[GGA-PBE] orthorhombic ordered HfSi0.5Ge0.5 [Pmmm] (remark: without LO-TO splitting): highest zone-center phonon = 305 cm-1
[GGA-PBE] orthorhombic YSc2N3 [Immm], at 8 GPa (remark: without LO-TO splitting): highest zone-center phonon = 561 cm-1
[PET-OMat-S (machine-learned potential)] 2H-copper(I) aluminate [P63/mmc] (remark: without LO-TO splitting): highest zone-center phonon = 818 cm-1 [lab value: CuAlO2 (rhombohedral delafossite, R-3m): highest zone-centre phonon = 767.2 cm⁻¹ (Raman spectroscopy)]
[SevenNet-l3i5 (machine-learned potential)] rhombohedral Pb2HfTiO6 [R3m] (remark: without LO-TO splitting): highest zone-center phonon = 780 cm-1
[SevenNet-0 (machine-learned potential)] Co4AlSi [P-6m2] (remark: without LO-TO splitting): highest zone-center phonon = 390 cm-1
[r2SCAN meta-GGA] tetragonal Ga2Al2PAs3 [P-4m2], +1% biaxial strain in the (001) plane (remark: without LO-TO splitting): highest zone-center phonon = 420 cm-1
[GGA-PBEsol] tetragonal InAl2P3 [I-4m2] (remark: without LO-TO splitting): highest zone-center phonon = 428 cm-1
[r2SCAN meta-GGA] zinc-blende manganese mononitride, +2% biaxial strain in the (110) plane, other dimensions held (remark: without LO-TO splitting): highest zone-center phonon = 519 cm-1
[GGA-PBE] tetragonal tin(IV) sulfide (SnS2) [I-42d], +1.2% biaxial strain in the (001) plane (remark: without LO-TO splitting): highest zone-center phonon = 339 cm-1 [lab value: unstrained SnS2 (P-3m1): highest zone-centre phonon = 339 cm⁻¹ (single crystal, room-temperature far-infrared reflectivity)]
[r2SCAN meta-GGA] orthorhombic InAl5P6 [Pmm2] (remark: without LO-TO splitting): highest zone-center phonon = 460 cm-1
[SevenNet-l3i5+D3(BJ) (machine-learned potential)] Y2GaAlO6 [Cm] (remark: without LO-TO splitting): highest zone-center phonon = 750 cm-1
[GGA-PBE] InGaN2 [P3m1], -4.5% uniaxial strain along [1-100], other dimensions held (remark: without LO-TO splitting): highest zone-center phonon = 656 cm-1
[r2SCAN meta-GGA] pyrargyrite (silver thioantimonite) [R3c], at 2 GPa (remark: without LO-TO splitting): highest zone-center phonon = 335 cm-1 [lab value: Ag3SbS3 (R3c) at ambient pressure: highest zone-centre phonon = 322 cm⁻¹ (powder, 77 K, infrared absorption)]
[vdW-DF2] YPtBi [F-43m] (remark: without LO-TO splitting): highest zone-center phonon = 136 cm-1
[PET-OMat-S (machine-learned potential)] rhombohedral FeCo2Ni [R-3m] (remark: without LO-TO splitting): highest zone-center phonon = 274 cm-1
[PET-OMAD-S+D3(BJ) (machine-learned potential)] trigonal Al4TeSeS2 [P3m1], at 6 GPa (remark: without LO-TO splitting): highest zone-center phonon = 510 cm-1